Calculations on Hg2InBi5 in Cm with r2SCAN+rVV10 yield a calculated bandgap energy of 0.00 eV.
Calculations on beta′-AgZn with r²SCAN yield a calculated bandgap energy of 0.00 eV. When AgZn (phase not stated) is measured, the band gap is 0 eV (metallic, no gap).
Calculations on Sr2SiS4 in #4 with r²SCAN yield a calculated bandgap energy of 3.52 eV. Experiment gives Sr2SiS4 (P21/m) an optical gap of 4.35 eV (roughly, the onset of absorption, at an unstated temperature, by diffuse reflectance, on a powder).
Calculations on PbMg12Zn11Se24 in #6 with HSEsol yield a calculated bandgap energy of 1.85 eV.
With HSE06, we obtain for TlAg7(P2O7)4 in #1 a calculated bandgap energy of 0.17 eV.
With HSE06, we obtain for LaPO4 in P21/c a calculated bandgap energy of 7.49 eV. Experiment gives it a band gap of 8.7 eV.
With HSE06, we obtain for CuSc5Se4 in #87 a calculated bandgap energy of 0.00 eV.
Calculations on C3H4O2N2 in C2/c with r2SCAN+rVV10 yield a calculated bandgap energy of 4.44 eV.
With HSE06, we obtain for SrTm2O4 in #62 (remark: 4f levels left out) a calculated bandgap energy of 5.38 eV.
Calculations on CuAu-type CGSe with HSE06 yield a calculated bandgap energy of 0.95 eV. When CuGaSe2 (chalcopyrite, I-42d) is measured, the band gap is 1.65 eV (direct).
Calculations on Cs2Cu2ThS4 in #12 with HSE06 yield a calculated bandgap energy of 1.98 eV.
With HSE06, we obtain for Sr2Ag2ZrS5 in #12 a calculated bandgap energy of 1.16 eV.
Calculations on Ca4Mg3H14 in #189 with DD-RSH-CAM yield a calculated bandgap energy of 5.30 eV.
Calculations on CdAlSbTe in #25 with HSE06+D3 yield a calculated bandgap energy of 1.02 eV.
With DD-r2SCANH with spin-orbit coupling, we obtain for Ba2La3Ti3NbO15 in #158 a calculated bandgap energy of 4.91 eV.
Calculations on HfV2O6 in #60 with r2SCANh yield a calculated bandgap energy of 1.47 eV.